- WAlO4 [Cmmm]: WC (remark: doubtful: the cell's symmetry or starting geometry may have kept it from a lower structure) N(E) within ~0.4 eV of EF 0.198 states/eV per atom
- Hf3AlC2 MAX phase, V_C (q = 0), 36 atoms per supercell: TASK N(E) within ~0.4 eV of EF 0.270 states/eV per atom
- tetragonal Ag2CuSnSe4 [I-4, no. 82], Au_Cu, 1 of 4 replaced: DFT (PBEsol) N(E) within ~0.4 eV of EF 0.494 states/eV per atom
- orthorhombic Ti2CoIr3 [Pmn2_1, no. 31]: r2SCAN meta-GGA N(E) within ~0.4 eV of EF 0.702 states/eV per atom
- NbFeB4 [P6/mmm], neutral Nb vacancy, 24-atom cell: r2SCAN meta-GGA N(E) within ~0.4 eV of EF 0.480 states/eV per atom
- tetragonal HgPb4Se4Te [I4mm, no. 107]: r2SCAN meta-GGA (remark: doubtful) N(E) within ~0.4 eV of EF 0.128 states/eV per atom
- UPtAl [P-62m]: rVV10 N(E) within ~0.4 eV of EF 1.609 states/eV per atom, spin polarization P close to the Fermi level 61.96 %, maximum spin magnetic moment on a single atom 1.758 μB; vs experiment: ordered moment = 1.16 μB (for U, 2 K, polarized neutron diffraction)
- monoclinic Ga3NAsSb [Cm, no. 8], N_i (q = 0), 36 atoms per supercell: PBEsol+D3 N(E) within ~0.4 eV of EF 0.131 states/eV per atom
- Nb3Mo5CN7 [Pm], neutral C-on-N antisite (site 3 of 7), 32-atom cell: HISS N(E) within ~0.4 eV of EF 0.210 states/eV per atom
- Ta6AlGe [Pm-3], As substituting for Ge, 1 in 4: r2SCAN meta-GGA N(E) within ~0.4 eV of EF 0.971 states/eV per atom
- rhombohedral Co3Al3Si [R-3m, no. 166], As_Si, 1 of 4 replaced: r2SCAN meta-GGA N(E) within ~0.4 eV of EF 0.383 states/eV per atom, spin polarization P close to the Fermi level 13.36 %, maximum spin magnetic moment on a single atom 0.553 μB
- trigonal Hf4PtSe6Te4 [P3m1, no. 156], P_Te (site 4 of 4), 25% P doping: HSE06+D3(BJ) N(E) within ~0.4 eV of EF 0.193 states/eV per atom
- tetragonal Rh3NiAl4 [P4/mmm, no. 123], Al_Ni (q = 0), 32 atoms per supercell: r2SCAN meta-GGA N(E) within ~0.4 eV of EF 0.312 states/eV per atom
- tetragonal Pt6PdSn [P4/mmm, no. 123], Ga_Sn, 1 of 4 replaced: SG4 N(E) within ~0.4 eV of EF 0.989 states/eV per atom
- monoclinic LaPdGa2Si [C2, no. 5]: r²SCAN+rVV10 N(E) within ~0.4 eV of EF 0.259 states/eV per atom
- triclinic MoFe3Co [P1, no. 1]: r2SCAN meta-GGA (remark: doubtful) N(E) within ~0.4 eV of EF 0.572 states/eV per atom, spin polarization P close to the Fermi level -9.61 %, GH 94.08 GPa, polycrystalline Young's modulus (Hill) 243.8 GPa, maximum spin magnetic moment on a single atom 2.728 μB, Poisson's ratio (Voigt–Reuss–Hill average) 0.296
- monoclinic YCuAs2 [C2/m, no. 12]: r2SCAN meta-GGA N(E) within ~0.4 eV of EF 0.190 states/eV per atom
- tetragonal Ba2IrO4 [I4/mmm, no. 139], Se_O (next to 1 Ir), 1 of 20 replaced: HSE12s (remark: doubtful: the cell isn't fully relaxed) N(E) within ~0.4 eV of EF 0.254 states/eV per atom
- cubic Sr2ScTiO6 [Fm-3m, no. 225]: DFT (PBEsol) N(E) within ~0.4 eV of EF 0.547 states/eV per atom, GH 86.26 GPa, polycrystalline Young's modulus (Hill) 218.6 GPa, elastic constant C11 312.4 GPa, elastic constant C12 78.21 GPa, elastic constant C44 70.19 GPa
- Zr4FeGa [P4/mcc]: HISS N(E) within ~0.4 eV of EF 0.745 states/eV per atom
- WVS2Se2 [Pm]: r2SCAN meta-GGA N(E) within ~0.4 eV of EF 0.185 states/eV per atom, spin polarization P close to the Fermi level -43.77 %, maximum spin magnetic moment on a single atom 0.971 μB
- tetragonal La3ScSn12 [P4/mmm, no. 123], V_Sn (q = 0) (site 1 of 5), 32 atoms per supercell: r²SCAN+SOC N(E) within ~0.4 eV of EF 0.524 states/eV per atom
- tetragonal Hf2Si [I4/mcm, no. 140], Sc_Hf, 1 of 16 replaced: HSE06 hybrid DFT N(E) within ~0.4 eV of EF 0.351 states/eV per atom
- trigonal VWN2 [P3m1, no. 156], Vac_W (q = 0) (site 3 of 3), 48 atoms per supercell: HSE06 hybrid DFT N(E) within ~0.4 eV of EF 0.269 states/eV per atom